Computed values

α-Ti (space group P63/mmc) | PET-MAD-S 1.6 (machine-learned potential) | wavenumber of the lowest-lying optical phonon at the Brillouin zone centre (negative if imaginary) 117.8 1/cm
Ta$_2$WZn intermetallic (space group P4/mmm) | r²SCAN+SOC | average volume per atom 16.4 Å³ per atom
Ni$_3$PtAu$_4$ intermetallic (space group R$\bar{3}$m) | MACE-MPA-0 (machine-learned potential) | θ$_D$ from elastic constants 234.2 K
Cd$_6$Te$_5$Se (space group P31m) | WC (remark: doubtful: it includes the strain energy of another functional's geometry) | ΔH$_{mix}$ relative to CdSe (P63mc) and CdTe (P63mc) 3.769 meV atom⁻¹
ordered Ta$_{0.5}$Nb$_{0.5}$Co$_3$ (space group Fm$\bar{3}$m) | r2SCAN | formation enthalpy -0.04 eV/atom
Ba2OsH6 (space group Fm-3m) | LDA | average volume per atom 13.6 Å³ per atom
thallium antimony telluride (TlSbTe$_2$) (space group R3m) | LDA | formation enthalpy -0.18 eV/atom
SrCa$_5$P$_3$At$_3$ (space group Cm), at a pressure of 6 GPa | r2SCAN (remark: without LO-TO splitting) | highest phonon wavenumber at q = 0 (without LO–TO splitting) 310 1/cm
barium indium hydride (BaIn$_2$H$_2$) (space group P$\bar{3}$m1) | HSEsol | calculated band gap 0.00 eV
SnZn4Se5 (space group I-4) | r2SCAN | electron effective mass m* 0.57 m_0
PbO (space group P213) | r2SCAN | wavenumber of the lowest-lying optical phonon at the Brillouin zone centre (negative if imaginary) 66.25 1/cm | directionally averaged lattice thermal conductivity κ$_L$ at room temperature 5.523 W/mK | directionally averaged lattice thermal conductivity at room temperature without isotope scattering 5.534 W/mK [measured: PbO (phase not stated): thermal conductivity 2.77 W/(m K) (ceramic, 311 K, bulk density 7.98 g/cm3, not fully dense)]
zinc niobium boride (ZnNb$_2$B$_6$) (space group P6/mmm) | PET-OMat-S (machine-learned potential) | average volume per atom 9.3 Å³ per atom
Lu$_3$Si$_2$N$_3$O$_4$ (space group I$\bar{4}$m2) | r2SCAN | electron effective mass m* 0.44 m_0
La$_2$Au$_2$S$_5$O (space group P1) | SevenNet-l3i5+D3(BJ) (machine-learned potential) | polycrystalline shear wave velocity 1.552 km s⁻¹ | θ$_D$ from elastic constants 186.0 K
columbite titanium dioxide | HSE06 | calculated band gap 4.19 eV [measured: TiO2 (Pbcn): band gap 3.18 eV (powder, nanostructure, valence-loss EELS and UV-VIS diffuse reflectance)]
ordered Cd$_{0.25}$Hg$_{0.5}$Zn$_{0.25}$Te$_{0.75}$S$_{0.25}$ (space group Pm) | r2SCAN | average volume per atom 31.1 Å³ per atom
3R-WS2 (space group R3m), at 1 GPa | rev-vdW-DF2 | calculated E$_g$ (direct) 1.911 eV [measured: WS2 (3R, R3m) at ambient pressure: smallest direct gap 2.06 eV (77 K, A exciton transition energy, exciton binding not added)]
CdZnSe2 (space group R3m), +2% biaxial strain in the (0001) plane, other dimensions held | DD-RSH-CAM | calculated E$_g$ (direct) 1.851 eV [measured: unstrained CdZnSe2 (alloy, F-43m): band gap 2.1 eV (experimental value quoted from Adachi's 2009 compilation)]
K$_2$HgSiS$_3$Se (space group Cm) | r²SCAN+D3(BJ)-ATM | formation enthalpy -0.98 eV/atom
pyroxene-type BiGaO$_3$, uniaxial [001] strain of +2.4% | r2SCAN | orientationally averaged electronic relative permittivity ε$_r$,∞ 4.730 | directionally averaged long-wavelength refractive index 2.175
Ca$_6$GeO$_8$ (space group Fm$\bar{3}$m) | DD-r²SCANH | calculated band gap 5.51 eV
Ag$_2$SnS$_2$Te (space group Imm2) | PBEsol | bulk modulus K 54 GPa
Rb$_3$TaSe$_2$Po$_2$ (space group Fmm2) | rev-vdW-DF2 | formation enthalpy -0.83 eV/atom
ordered Sr$_{0.25}$Ca$_{0.75}$S (space group Cmmm) | r²SCAN+D3(BJ)-ATM (remark: doubtful) | electron effective mass m* 0.42 m_0